At the GGA-PBE level, Al2O3 (Pna2_1) (biaxially strained by -1.2% in the (010) plane) shows a mean atomic volume of 9.1 Å^3/atom. Experiment gives unstrained Al2O3 (Pna21) a volume of 9.03 Å³/atom (diffraction).